Simulation summary

With GW (G0W0 from r²SCAN), we obtain for a nanosheet of Bi2Sb2STe5 [P2/m] (2-layer) a calculated minimum direct band gap of 0.871 eV.
Calculations on a (001)-oriented surface of Sn2Si5 [C2/m] (9.2-Å-thick slab passivated with hydrogen) with HISS yield a calculated minimum direct band gap of 1.690 eV.
Calculations on BiPO4 [Cmcm] with PBEsol yield a calculated minimum direct band gap of 4.068 eV.
With HSE06+D3, we obtain for a nanosheet of ZrSn2S6 [P-31m] (1-layer) a calculated minimum direct band gap of 2.016 eV.
With HSE06, we obtain for a (100)-oriented surface of Ca2SnTe3 [Immm] (slab thickness = 8.9 Å) a calculated minimum direct band gap of 1.289 eV.
With r2SCAN, we obtain for NaLuO2 [R-3m] a calculated minimum direct band gap of 4.417 eV.
With HSE12, we obtain for a (11-20)-oriented surface of ordered Sc0.5Al0.5N [P3m1] (slab thickness = 5.0 Å) a calculated minimum direct band gap of 3.139 eV.
Calculations on a (100)-oriented surface of MgZn2Se3 [I-4m2] (slab thickness = 4.0 Å) with r²SCAN+D3(BJ) yield a calculated minimum direct band gap of 3.036 eV.
Calculations on the (100) surface of Zn5S2Te3 [I-4m2] (4.1 Å film) with HSE12s yield a calculated minimum direct band gap of 2.623 eV.
Calculations on a (001)-oriented surface of Ba2SrS3 [Immm] (slab thickness = 13.2 Å) with HSEsol+SOC yield a calculated minimum direct band gap of 2.957 eV.
Experiment gives Li2ZrO3 (C2/c) a smallest direct gap of 5.5 eV (powder, UV-vis diffuse reflectance). With HSEsol, we obtain for Li2ZrO3 [Cmmm] a calculated minimum direct band gap of 5.747 eV.
Calculations on BaTlSb [P63mc] with HISS+SOC yield a calculated minimum direct band gap of 0.906 eV.